First-principles data

## monoclinic SrMg2Al2N4 [Cm]
r²SCAN results
cell volume per atom: 12.3 Å3/atom

## rhombohedral Ni3Fe2GeO8 [R-3m]
r2SCAN+U results
cell volume per atom: 10.2 Å3/atom

## KLi3Te2 [P4/nmm]
r²SCAN results
cell volume per atom: 26.5 Å3/atom

## orthorhombic V7O8 [Amm2]
r2SCAN+U results
cell volume per atom: 10.4 Å3/atom

## CsIrS2 [R-3m]
r²SCAN results
cell volume per atom: 22.5 Å3/atom

## monoclinic BaZnNpN3 [P21/m]
r²SCAN results
cell volume per atom: 16.3 Å3/atom

## monoclinic manganese thiochromite (MnCr2S4) [C2/m]
r²SCAN results
cell volume per atom: 17.8 Å3/atom
lab value: MnCr2S4 (Fd-3m): volume = 18.45 Å³/atom (diffraction)

## monoclinic BaTiVF7 [Cc]
r²SCAN results
cell volume per atom: 13.5 Å3/atom

## monoclinic BaThTi2O6 [P2/c]
r2SCAN+U results
cell volume per atom: 12.9 Å3/atom

## rhombohedral Co3Ga3Ge [R3m]
r²SCAN results
cell volume per atom: 12.7 Å3/atom

## cubic Mn3Rh4Bi [Im-3m]
r2SCAN+rVV10 results
cell volume per atom: 15.1 Å3/atom

## orthorhombic SrMgSnF6 [Cmc21]
r2SCAN+rVV10 results
cell volume per atom: 15.8 Å3/atom

## orthorhombic GdMnC2 [Amm2]
r²SCAN results
cell volume per atom: 13.1 Å3/atom

## monoclinic InSiI5 [C2/c]
r2SCAN+rVV10 results
cell volume per atom: 42.4 Å3/atom

## orthorhombic Hg3Br5Cl [Cmc21]
r2SCAN+rVV10 results
cell volume per atom: 30.9 Å3/atom

## orthorhombic TlMoCl4 [Cmcm]
r2SCAN+U+rVV10 results
cell volume per atom: 27.9 Å3/atom